First-principles data

[DFT (LDA)] SSb4SeTe4 (space group P2/m, #10): mean atomic volume = 29.0 Å³/atom
[DFT (r2SCAN)] BeCdSe2 (space group Pmc2_1, #26): mean atomic volume = 22.4 Å³/atom
[hybrid DFT (HSE06)] Ag4CaP2 (space group Cmmm, #65), +0.8% biaxial strain in the (001) plane: mean atomic volume = 18.7 Å³/atom
[MS-PBEl] Al6RhSr (space group P4/mmm, #123): mean atomic volume = 20.0 Å³/atom
[MACE-MPA-0 (machine-learned potential)] BaNi2Ga2 (space group C2/m): mean atomic volume = 21.5 Å³/atom
[DFT (LDA)] ordered Hf0.5Zr0.5O2 (space group Cmmm, #65): mean atomic volume = 12.3 Å³/atom
[HSE06+D3] CaClI (space group C2/m), at 0.5 GPa: mean atomic volume = 34.4 Å³/atom
[CHGNet 0.3.0 (machine-learned potential)] F6RhZn (space group R-3, #148): mean atomic volume = 13.0 Å³/atom
[PET-MAD-S 1.6 (machine-learned potential)] HfN2Ti2 (space group Immm, #71): mean atomic volume = 12.2 Å³/atom
[hybrid DFT (HSE06)] In6Ir (space group P4/mmm, #123): mean atomic volume = 24.0 Å³/atom
[PET-OMAD-S (machine-learned potential)] Ag3Al4Cu (space group P4/mmm, #123): mean atomic volume = 15.4 Å³/atom
[HSE06+D3] SnH4 (space group C2/c) (remark: doubtful: two programs disagree under rVV10): mean atomic volume = 16.6 Å³/atom
[DFT (r2SCAN)] Y2ScAlS6 (space group R3): mean atomic volume = 21.8 Å³/atom
[r²SCAN+D3(BJ)] AsBiSe (space group C2/m, #12), at 1.5 GPa: mean atomic volume = 26.5 Å³/atom
[DFT (PBEsol)] CuInZr6 (space group Pm-3, #200): mean atomic volume = 20.5 Å³/atom
[PET-OMAD-S (machine-learned potential)] SeTi (space group P-6m2, #187): mean atomic volume = 16.5 Å³/atom; vs expt.: SeTi (P63/mmc): volume = 17.06 Å³/atom (diffraction)
[hybrid DFT (HSE06)] CoIrNb (space group P6_3/mmc, #194), +1.2% uniaxial strain along [11-20]: mean atomic volume = 13.7 Å³/atom
[BEEF-vdW] AuGeP (space group R3m, #160): mean atomic volume = 22.8 Å³/atom
[hybrid DFT (HSE06)] CdMgP4Si2 (space group I-4, #82), +2.4% biaxial strain in the (001) plane: mean atomic volume = 21.3 Å³/atom
[hybrid DFT (HSE06)] AgCaCdIn (space group F-43m, #216): mean atomic volume = 23.0 Å³/atom
[DFT (r2SCAN)] BGaInP3 (space group P6_3mc, #186), -2% biaxial strain in the (0001) plane: mean atomic volume = 18.4 Å³/atom
[DFT (LDA)] ordered GaSe0.5S0.5 (space group R3m, #160), +1% uniaxial strain along [1-100]: mean atomic volume = 22.2 Å³/atom
[DFT (r2SCAN)] TiWAl (space group I4mm): mean atomic volume = 15.8 Å³/atom
[DFT (PBEsol)] KYS2 (space group P-3m1): mean atomic volume = 25.5 Å³/atom; vs expt.: KYS2 (R-3m): volume = 25.54 Å³/atom (293 K, diffraction)